Task: estimate the PET-OMat-S (machine-learned potential) result for hexagonal intermetallic LaCdGa (space group P6₃/mmc).
Answer: lowest zone-center optical phonon frequency (negative if imaginary) -97.74 cm-1

Task: estimate the PBEsol result for Ti4CoCu3 (space group I4mm).
Answer: volume per atom 13.6 Å3/atom

Task: estimate the r2SCAN result for tetragonal intermetallic Mg₄Ag₃ (space group I4/mmm).
Answer: E_form -0.19 eV/atom

Q: What does LDA give for tetragonal intermetallic USn₃ (space group P4/mmm) ((110) biaxial strain, ε = +4.5%)?
A: The calculated band gap Eg is 0.00 eV.
When unstrained USn3 (Pm-3m) is measured, the band gap is 0 eV (a metal, no gap).